Computed values

We ran DFT (r2SCAN) on the (10-13) surface of CaSiTeO6 [P6322] (remark: may be polar) and found that its surface energy γ is 1.31 J m⁻².
When PaPdIn5 [P4/mmm] is calculated with DFT (r2SCAN), the heat of formation is -0.37 eV atom⁻¹.
We ran DFT (r2SCAN) on perovskite SrBiO3 and found that its formation energy E_f of the most favorable swap defect between two different elements is 0.57 eV.
We ran DFT (r2SCAN) on RbAuSn15Te15 [P1, No. 1] and found that its net magnetic moment μ is 0.00 Bohr magnetons per atom.
We ran a learned potential, on a structure that the potential relaxed and DFT didn't on SrPd7 [P63/mmc, No. 194] and found that its volume after relaxation with a machine-learning interatomic potential instead of DFT is 16.02 Å3/atom, its MLIP formation energy (MLIP-relaxed structure, no DFT relaxation) is -0.167 eV atom⁻¹ and its MLIP energy above competing phases (MLIP-relaxed structure, no DFT relaxation) is 102 meV atom⁻¹.
When K2CuVSe4 [Fddd] is calculated with hybrid DFT (HSE06), the computed Eg^dir is 2.10 eV and the computed SOC-corrected band gap is 1.90 eV.
We ran r2SCAN+U on Ba4Mn4MoO3(PO4)(P2O7)3 [P1, No. 1] and found that its volumetric mass density is 4.37 g/cc and its formation energy with respect to competing phases is 60 meV atom⁻¹.
We ran DFT (r2SCAN) on Rb2SnSi3O9 [P63/m] and found that its volumetric mass density is 4.02 g/cc, its formation energy with respect to competing phases is -50 meV atom⁻¹ and its energy of cohesion is 5.64 eV atom⁻¹.
We ran r2SCAN+rVV10 on TiSi9C10 [P-4m2] and found that its volumetric mass density is 3.30 g/cc, its formation energy with respect to competing phases is 112 meV atom⁻¹ and its energy of cohesion is 6.55 eV atom⁻¹.
We ran DFT (r2SCAN) on LiCu3N [Pm-3m, No. 221] and found that its heat of formation is 0.13 eV atom⁻¹.
We ran DFT (r2SCAN) on the Sc2MgZrAs4 (001) surface [I4/mmm, No. 139] and found that its surface energy γ is 0.68 J m⁻².
We ran DFT (r2SCAN) on KSbO2 [C2/c] and found that its heat of formation is -1.65 eV atom⁻¹.
When MgGaIO6 [P42nm] is calculated with hybrid DFT (HSE06), the computed energy gap is 3.05 eV.
We ran r2SCAN+rVV10 on AgGaTe2 [I-42d] and found that its volume per atom is 30.2 Å3/atom. In experiments on it, the volume is 29.51 Å³/atom (diffraction).
We ran hybrid DFT (HSE06) on Ba2Si [Fm-3m, No. 225] and found that its volume per atom is 42.6 Å3/atom.
We ran DFT (r2SCAN) on the (001) surface of CoPt [P4/nmm] and found that its surface energy γ is 1.69 J m⁻².